Calculated properties

When In2AlGaSe6 (indium aluminum gallium selenide) [P1] (+2.25% [001] uniaxial strain) is calculated with SevenNet-0 (machine-learned potential), the volume per atom is 28.7 A^3/atom. We ran PET-OMAD-S+D3(BJ) (machine-learned potential) on C30H18 [P21/c] (at a pressure of 4 GPa) and found that its volume per atom is 7.5 A^3/atom. Experiment gives C30H18 (P21/c) at ambient pressure a volume of 9.30 Å³/atom (100 K, diffraction). When NiCo4Ge2 (nickel cobalt germanide) [R-3m] (+0.75% isotropic strain within the (0001) plane) is calculated with DFT (r2SCAN) (remark: doubtful), the volume per atom is 12.1 A^3/atom. We ran DFT (r2SCAN) on intermetallic AlRhCu2Ni2 [Imm2] and found that its volume per atom is 12.0 A^3/atom. When intermetallic PtAg15 [P-6m2] is calculated with r2SCAN+SOC, the volume per atom is 17.1 A^3/atom. We ran PET-OMat-S (machine-learned potential) on UFe4Si4 (uranium iron silicide) [I4/m] (+3.6% isotropic strain within the (001) plane) (remark: not the ground state) and found that its volume per atom is 14.3 A^3/atom. We ran OFR2 on hexagonal close-packed Al (-1.6% [0001] uniaxial strain) (remark: doubtful: the k-mesh, or the interpolation on it, may be too coarse) and found that its volume per atom is 15.7 A^3/atom. When unstrained Al (Fm-3m) is measured, the volume is 16.41 Å³/atom (diffraction). When SnTe2 (tin telluride) [P-3m1] is calculated with DFT-LDA, the volume per atom is 29.9 A^3/atom. We ran DFT (PBEsol) on intermetallic YMn3Ga9 [C2/m] (+1.5% [001] uniaxial strain) and found that its volume per atom is 15.1 A^3/atom. We ran r2SCAN+D3(BJ) on C4H16Cl6N2Pt [Immm] (at 2 GPa) and found that its volume per atom is 11.4 A^3/atom. When Sr2Pt4AgSb3 [P-4m2] (-4.5% uniaxial strain along [001]) is calculated with OFR2, the volume per atom is 22.3 A^3/atom. When C12H12N2Te2 [P-1] (at a pressure of 8 GPa) is calculated with HSE06+D3(BJ), the volume per atom is 8.5 A^3/atom. In experiments on C12H12N2Te2 (P-1) at ambient pressure, the volume is 11.63 Å³/atom (93 K, diffraction). We ran r2SCAN+D3(BJ) on C10H6Ga2F4N4 [C2/m] (+3% [001] uniaxial strain) and found that its volume per atom is 11.8 A^3/atom. When intermetallic YHg2Ga2 [I4/mmm] is calculated with DFT (r2SCAN), the volume per atom is 21.8 A^3/atom. When Mn2Co3NiAu2N [Fmm2] (-1.5% isotropic strain within the (001) plane) is calculated with MACE-MPA-0 (machine-learned potential), the volume per atom is 12.2 A^3/atom. We ran GAM on AuBiOS [Cmme] and found that its volume per atom is 19.9 A^3/atom. When Zn4TeSSe2 [Cm] is calculated with DFT (r2SCAN), the volume per atom is 23.3 A^3/atom. We ran DFT (r2SCAN) on Li2HgSiSSe3 [P1] (P1 order with 67% unlike pairs) and found that its volume per atom is 23.5 A^3/atom. We ran PET-OMAD-S (machine-learned potential) on Sr2Ca2P2Se [I4/mmm] (at a pressure of 1 GPa) and found that its volume per atom is 29.6 A^3/atom. When LiSc2BiO6 (lithium scandium bismuth oxide) [R3] (R3-ordered, unlike-pair fraction 100%) is calculated with DFT (r2SCAN), the volume per atom is 12.1 A^3/atom. When Hg7S2Se2Te3 [R3m] is calculated with DFT (PBEsol), the volume per atom is 30.3 A^3/atom. When AlSe [I4/mmm] is calculated with DFT (r2SCAN), the volume per atom is 20.1 A^3/atom. We ran hybrid DFT (HSE06) on intermetallic Zn2GaMg [Pmma] and found that its volume per atom is 17.1 A^3/atom. When Cs2H2Te [C2/c] (+2% biaxial strain in the (010) plane) is calculated with PET-OMAD-S (machine-learned potential), the volume per atom is 33.5 A^3/atom.